Calculated properties

* FePt4Zn (#123): PBEsol density of states within about 0.2 eV of the Fermi level 0.580 states/eV per atom, spin polarisation near the Fermi level -14.57 %, largest spin moment on one atom 2.969 μB
* PtPdNi2Si2 (P4mm), neutral Ni-on-Pt antisite, 24-atom cell: TASK density of states within about 0.4 eV of the Fermi level 0.185 states/eV per atom
* Zr6CuGa2 (P31m), Ge substituting for Ga, 1 in 12: PBEsol substitution energy -0.78 eV
* ScBi2AlO6(010) surface (#14), film 5.6 angstroms in thickness: HISS calculated smallest direct gap 4.120 eV
* V2O5 (C2/m): HSE06 (remark: doubtful: it relaxed to a cell whose proportions differ from the given one's by over 8%) calculated widest gap near the Fermi level 3.628 eV, calculated gap between filled and empty levels 3.628 eV; vs measured: V2O5 (Pmmn): optical gap 2.31 eV (powder, diffuse reflectance)
* Na3CrO4, (100)-oriented slab, film thickness ~10 Å, plane indexed on the ordered lattice, S replacing the outermost O atoms: PBEsol density of states within about 0.2 eV of the Fermi level 0.533 states/eV per atom, spin polarisation near the Fermi level 100 %, largest spin moment on one atom 0.860 μB
* Zr3Se, (110)-oriented slab, ≈8 Å thick, Zr → Sn substitution at the outermost Zr sites: r²SCAN work function 4.29 eV
* Hf9TiIn2 (#123), neutral indium interstitial, 24-site supercell: HISS density of states within about 0.4 eV of the Fermi level 0.649 states/eV per atom
* layered perovskite NaLaTiO4(100) surface, film 7.5 angstroms in thickness: r2SCAN+D3(BJ) electron affinity 1.80 eV
* Ag2CdSiS3Se (#8): r2SCAN+rVV10 mean electron effective mass 0.19 m_e
* Ta3NbCo8 (#156), iron replacing cobalt (site 3 of 4), 1 of 24 replaced: PBEsol lattice constant a 4.706 Å, lattice constant c 7.651 Å, mean distance from the doped site to its 6 nearest neighbours 2.335 Å, change in volume per atom 0.126 %
* PdCu4Sb (#216), lithium replacing copper, 1 of 16 replaced: HSE06 density of states within about 0.4 eV of the Fermi level 0.338 states/eV per atom
* L12 TaRh3 (#221), vanadium replacing rhodium, 1 of 24 replaced: rMS-RPBEl (remark: doubtful: it includes the strain energy of another functional's geometry) substitution energy 0.61 eV
* MgLa2TiO6 (#12), nitrogen replacing oxygen (5-fold site), 1 of 18 replaced: HSE06 calculated widest gap near the Fermi level 1.984 eV, calculated gap between filled and empty levels 1.921 eV, net spin moment of the cell 1 μB, largest spin moment on one atom 0.677 μB
* Y3Ag2Al7 (#166): MS-PBEl density of states within about 0.4 eV of the Fermi level 0.351 states/eV per atom
* HfTa4C2N2 (#12): PBEsol volume 11.9 Å³/atom